[rev-vdW-DF2] YAlSi (space group P4/nmm): volume per atom = 19.4 Å3/atom; vs experiment: YAlSi (Cmcm): volume 19.57 Å³/atom (diffraction)
[PBEsol] SrCuTeF (space group P4/nmm): volume per atom = 20.0 Å3/atom
[vdW-DF3-opt1] Ti2Ag2NiCuZn2 (space group P-4m2): volume per atom = 14.2 Å3/atom
[HSE06] TiVPd2Si4 (space group P4/mmm): volume per atom = 13.6 Å3/atom
[MACE-MPA-0 (machine-learned potential)] LaCo2B2 (space group I4/mmm), -3% biaxial strain in the (001) plane: volume per atom = 12.8 Å3/atom
[r2SCAN] SrCuGe (space group P63/mmc): volume per atom = 23.4 Å3/atom
[optB88-vdW] LaOBr (space group P4/nmm), at 1.5 GPa: volume per atom = 21.2 Å3/atom; vs experiment: LaOBr (P4/nmm) at ambient pressure: volume 21.07 Å³/atom (diffraction)
[r2SCAN] CdMgSSe (space group Pmm2): volume per atom = 25.7 Å3/atom
[r2SCAN+D3(BJ)] Cu4SnSiS6 (space group Cm), -2.4% biaxial strain in the (001) plane: volume per atom = 17.8 Å3/atom
[r2SCAN] In4Se5S (space group Pm): volume per atom = 27.1 Å3/atom
[AM05] 2H-SiC (space group P63mc), -1.5% uniaxial strain along [0001]: volume per atom = 10.2 Å3/atom; vs experiment: unstrained SiC (P63mc): volume 10.34 Å³/atom (diffraction)
[PBEsol] W3Mo (space group Fm-3m): volume per atom = 15.6 Å3/atom
[PBEsol] Sc2Fe2Al (space group Immm): volume per atom = 15.6 Å3/atom
[WC] Mg6Ga2N (space group Fm-3m): volume per atom = 17.6 Å3/atom
[PBEsol] MgZn2O3 (space group I4/mmm), +0.8% biaxial strain in the (001) plane: volume per atom = 9.7 Å3/atom
[vdW-DF3-opt2] Li2ClBr (space group P-4m2): volume per atom = 22.4 Å3/atom